First-principles data

Q: What does PET-OMAD-S (machine-learned potential) give for C2SiGe3 (Cm)?
A: The K_0 is 121 GPa.

Task: estimate the GGA-PBEsol result for NaHgSbTe4 (I-4).
Answer: lowest q = 0 optical phonon frequency ν_opt (minus sign if imaginary) 18.40 cm^-1

Q: What does PBE0 give for NaCl-type AgCl?
A: The theoretical band gap is 3.13 eV.
When AgCl (Fm-3m) is measured, the band gap is 3.25 eV (indirect).

Q: What does r²SCAN give for CaAl2O4 (P2_1/m) (ε_[100] = +2.4%, uniaxial)?
A: The atomic volume is 10.5 Å3/atom.
Experiment gives unstrained CaAl2O4 (P21/c) a volume of 12.73 Å³/atom (diffraction).

Task: estimate the r²SCAN result for CsNaSn2O3 (C2).
Answer: ΔE_f -1.50 eV per atom

Q: What does r²SCAN give for cubic ReO3 (Pm-3m) (ε_[111] = +1%, uniaxial)?
A: The ρ_ab (phonon-limited, 300 K) is 6.118 micro-ohm cm, the 300 K lattice-scattering resistivity along c is 5.926 micro-ohm cm, the electron-phonon mass enhancement parameter λ is 0.234 and the mean free path of electrons at 300 K is 22.61 nm.
Experimentally, unstrained ReO3 (Pm-3m) has a resistivity of 10 μΩ cm (300 K).

Task: estimate the GGA-PBEsol result for FeNi4 (Immm) (+3% (100) biaxial strain).
Answer: electronic density of states near the Fermi level (within about 0.2 eV) 1.209 states/eV per atom, spin polarization near the Fermi level -72.20 %, largest atomic spin magnetic moment 2.736 Bohr magnetons, energy difference ΔE with respect to the unstrained lattice 25.17 meV per atom and average in-plane normal stress (+ tensile, − compressive) 12.14 GPa

Q: What does r²SCAN give for BiO2 (C2/c) (remark: without LO-TO splitting)?
A: The maximum zone-center phonon frequency (no LO-TO splitting) is 656 cm^-1.